Computed values

Crystal	Symmetry	System	lab value	Theory	Remark	Result
Ca3PBrCl2	P4/mmm	-	-	GGA-PBEsol	-	single-crystal elastic constant C33 105.5 GPa; single-crystal elastic constant C44 20.63 GPa; ν$_{VRH}$ 0.233; polycrystalline longitudinal elastic wave velocity v$_{l}$ 5.402 km/s; polycrystalline shear wave velocity 3.188 km/s; Debye temperature (elastic) 353.5 K
PtAu	R-3m	-	-	TPSS	-	E$_{form}$ 0.02 eV/atom
Na$_{2}$K$_{2}$ZnBi$_{2}$	R-3m	-	-	GGA-PBEsol	-	volume per atom 39.1 Å³/atom
ZnSnAsP	I2$_{1}$2$_{1}$2$_{1}$	+3.6% uniaxial strain along [100], other dimensions held	-	r2SCAN meta-GGA	-	calculated band gap E$_{g}$ 0.52 eV
CdHg$_{3}$Zn$_{4}$S$_{8}$	P3m1	-	-	GGA-PBEsol	-	E$_{form}$ -0.54 eV/atom
GaSb	Fm-3m	-	-	HSE06 hybrid DFT	-	volume per atom 23.6 Å³/atom
Pb2HfNbO6	No. 107	-	-	HSE06 hybrid DFT	-	density of states within about 0.2 eV of the Fermi energy 0.282 states/eV per atom
AgCd$_{2}$GaS$_{2}$Se$_{2}$	Cm	-	-	r2SCAN meta-GGA	-	E$_{form}$ -0.61 eV/atom
magnesium germanide (Mg$_{2}$Ge)	Pnma	-	-	GGA-PBEsol	-	density of states within about 0.4 eV of the Fermi energy 0.219 states/eV per atom; structural energy difference relative to the Fm-3m form 42.33 meV per atom
C$_{7}$H$_{5}$Br$_{2}$NO$_{2}$	P-1	at 2 GPa	-	DD-RSH-CAM	-	calculated band gap E$_{g}$ 4.84 eV
Zr4Cu	C2/m	-	-	r2SCAN meta-GGA	-	density of states within about 0.2 eV of the Fermi energy 1.023 states/eV per atom
Mn$_{4}$Co$_{3}$Ni	Amm2	-	-	HSE06 hybrid DFT	doubtful: a missing or small moment may come from starting with too little spin, or none	density of states within about 0.2 eV of the Fermi energy 0.534 states/eV per atom
Pt5ZnP	P4/mmm	-	-	PET-OMAD-S (machine-learned potential)	-	volume per atom 14.8 Å³/atom
BeCu$_{2}$ZrS$_{4}$	P1	-	-	mBEEF	doubtful: it includes the strain energy of another functional's geometry	E$_{form}$ -0.95 eV/atom
La6CuAuAl6Si4	P-62m	+4.5% biaxial strain in the (0001) plane	-	r2SCAN meta-GGA	-	strain component in the direction normal to (0001) -3.190 %
NiAg$_{3}$	P4/nmm	-	-	optPBE-vdW	-	net magnetic moment μ 0.09 μ_B/atom
LaNi$_{3}$PtIn$_{6}$	Amm2	-	-	SevenNet-0 (machine-learned potential)	-	bulk modulus K 92 GPa
Hf$_{2}$Cu$_{2}$PbSiAs$_{2}$	P-4m2	-	-	HISS	-	calculated band gap E$_{g}$ 0.00 eV
indium bismuthide (InBi)	P2/m	P2/m order with 42% unlike pairs	InBi (P4/nmm): volume 29.88 Å³/atom (diffraction)	SevenNet-l3i5 (machine-learned potential)	doubtful: it relaxed to a cell whose proportions differ from the given one's by over 8%	volume per atom 31.4 Å³/atom
Pb6SnSSe6	R3m	-	-	MACE-MPA-0 (machine-learned potential)	-	E$_{form}$ -0.55 eV/atom
Cu$_{2}$FeGeSe$_{4}$	Pmn2$_{1}$	-	-	GGA-PBEsol	not the ground state	volume per atom 21.1 Å³/atom
Pb$_{3}$CdSSe$_{3}$	Cm	-	-	GGA-PBEsol	-	volume per atom 26.1 Å³/atom
C$_{2}$H$_{6}$N$_{10}$S$_{2}$	P-1	-	-	optB86b-vdW	-	hole conductivity effective mass (directional harmonic mean) 1.585 m_e
C$_{4}$H$_{6}$N$_{4}$O$_{4}$	R-3	-	volume 9.41 Å³/atom (293 K, diffraction)	r2SCAN+D3(BJ)	-	volume per atom 9.0 Å³/atom